crystal	space group	case	theory	remark	result	expt.
2H-aluminum phosphide	-	at the lattice parameters of GaP	GW (G0W0 from PBE)	-	theoretical band gap 2.77 eV	unstrained AlP (F-43m): band gap 2.45 eV (300 K)
BaTiO3	Pm-3m	on the lattice of PbTiO3	GGA-PBEsol	-	Poisson's ratio (Hill average) 0.245; longitudinal speed of sound in a polycrystal 7.758 km/s; transverse speed of sound in a polycrystal 4.506 km/s; elastic Debye temperature 649.1 K	unstrained BaTiO3 (P4mm): Poisson's ratio 0.31 (ceramic, density 5.5 g/cm3), longitudinal speed of sound 5.5 km/s, transverse speed of sound 3160 m/s (298 K, poled ceramic, constant D (piezoelectrically stiffened))
potassium iron(II) fluoride (KFeF$_3$)	P4/mmm	pressure: 1.5 GPa	GGA-PBEsol	-	density of states within about 0.4 eV of the Fermi level 0.659 states/eV per atom; largest spin moment on one atom 3.606 μB	KFeF3 (Pm-3m) at ambient pressure: ordered moment 4.42 μB (for Fe)
Sn$_5$Si$_7$	P3m1	-	SevenNet-l3i5 (machine-learned potential)	without LO-TO splitting	highest zone-center phonon frequency 411 cm⁻¹	-
RuPbO$_3$	Pm-3m	-	GGA-PBEsol	-	density 9.760 g/cm³; mean distance to the nearest neighbour 2.127 Å; lattice constant a 3.928 Å; mean distance from the Pb site to its 12 nearest neighbours 2.778 Å	-
Co$_{20}$FeRe$_2$B$_6$	Fm-3m	-	GGA-PBE	-	largest spin moment on one atom 2.760 μB	-
V$_2$NiRb$_2$O$_7$	P2$_1$2$_1$2	-	PBE+U	-	largest spin moment on one atom 1.790 μB	-
LaNiBN	P4/nmm	+0.8% biaxial strain in the (110) plane	GGA-PBEsol	-	density of states within about 0.2 eV of the Fermi level 0.437 states/eV per atom; energy relative to the unstrained cell 1.371 meV/atom; mean in-plane stress, positive in tension 2.304 GPa	-